Relaxed structures from a DFT study of interstitial Ar in MoS2 (R3m)

They can include metastable forms and reference structures, such as a clean host or a free molecule. Learned potentials proposed many of the starting structures, and made any amorphous part.

A periodic cell (ArMo16S32, charge -1, net moment 1 μB), relaxed in DD-RSH-CAM:
49
Lattice="6.3508 -3.6667 -6.1949 0 7.3333 -6.1949 6.3508 3.6667 6.1949" pbc="T T T"
S 6.186 -1.197 -7.975
S 7.908 1.018 -7.719
S 4.744 6.323 -7.72
S 9.503 3.642 -7.555
S 6.326 3.652 -7.639
S 7.932 6.345 -7.631
Mo 7.864 -0.877 -6.284
Mo 3.12 7.234 -6.236
Mo 6.296 7.274 -6.17
Mo 6.296 1.817 -6.125
Mo 9.459 1.784 -6.116
Mo 1.57 4.456 -6.058
Mo 4.724 4.539 -6.117
Mo 7.894 4.547 -6.074
Mo 11.086 4.496 -5.968
Mo 9.441 7.298 -6.032
S 6.293 -1.901 -4.793
S 7.866 0.833 -4.618
S 4.712 0.892 -4.577
S 6.293 3.627 -4.566
S 1.629 6.328 -4.561
S 4.694 6.406 -4.636
S 3.177 3.591 -4.543
S 9.447 3.575 -4.502
S 7.842 6.397 -4.547
S 11.065 6.381 -4.536
S 3.08 1.759 -1.595
S 9.489 1.727 -1.467
S 6.311 1.763 -1.547
S 4.693 4.565 -1.507
S 7.885 4.561 -1.494
S 11.013 4.651 -1.483
S 7.907 9.812 -1.453
S 6.279 7.316 -1.406
S 9.484 7.281 -1.444
Mo 4.686 2.673 -0.049
Mo 7.883 2.701 0.004
Mo 10.992 2.802 0.025
Mo 6.294 5.433 0.053
Mo 9.479 5.471 0.076
Mo 6.353 10.743 0.111
S 3.007 1.765 1.377
S 6.291 1.79 1.489
S 4.688 4.472 1.527
S 9.455 1.85 1.608
S 7.895 4.51 1.557
S 6.322 7.219 1.649
Ar 4.367 2.225 3.65
S 6.237 4.19 4.09

A periodic cell (ArMo16S32, charge +1, net moment 1 μB), relaxed in DD-RSH-CAM with forces of up to 0.11 eV/Å left:
49
Lattice="6.3508 -3.6667 -6.1949 0 7.3333 -6.1949 6.3508 3.6667 6.1949" pbc="T T T"
S 7.93 1.041 -7.821
S 4.869 6.335 -7.813
S 4.759 0.915 -7.733
S 3.178 3.657 -7.729
S 6.414 3.699 -7.683
S 9.531 3.642 -7.53
S 7.899 6.44 -7.501
S 11.168 6.442 -7.49
Mo 3.181 7.191 -6.431
Mo 6.354 1.844 -6.201
Mo 4.78 4.567 -6.195
Mo 0.066 7.361 -6.131
Mo 6.297 7.359 -6.137
Mo 7.927 4.57 -6.039
Mo 11.135 4.57 -6.035
Mo 9.53 7.353 -6.03
S 6.415 -1.756 -4.708
S 7.916 0.837 -4.718
S 4.764 0.914 -4.669
S 3.181 3.656 -4.662
S 1.689 6.422 -4.699
S 4.675 6.422 -4.703
S 6.303 3.628 -4.595
S 9.529 3.587 -4.536
S 7.874 6.451 -4.527
S 11.187 6.452 -4.523
Ar 9.553 -1.734 -3.094
S 3.178 1.823 -1.799
S 6.466 1.778 -1.618
S 12.593 1.778 -1.615
S 4.778 4.706 -1.626
S 7.841 10.003 -1.614
S 9.53 1.755 -1.493
S 7.949 4.582 -1.538
S 6.295 7.366 -1.485
Mo 1.479 2.813 -0.243
Mo 4.878 2.811 -0.242
Mo 7.962 2.736 -0.006
Mo 11.098 2.736 -0.004
Mo 3.18 5.451 0.035
Mo 6.356 5.509 -0.005
Mo 9.53 5.496 -0.009
Mo 7.931 8.234 0.003
S 3.176 1.823 0.804
S 6.296 1.907 1.484
S 4.793 4.501 1.477
S 7.946 4.579 1.526
S 9.529 1.894 1.604
S 6.408 7.293 1.602
